ScBiO3 (space group Cc), ε_biax = +1.5% in the (001) plane by PET-OMAD-S (machine-learned potential) -> volume 13.7 Å³ per atom [experimental value: unstrained ScBiO3 (C2): volume 13.73 Å³/atom (diffraction)]
Sc2Si3Ge (space group R-3m) by r²SCAN -> resistivity times mean free path, ρλ (along c) 10.13 10⁻¹⁶ Ω m²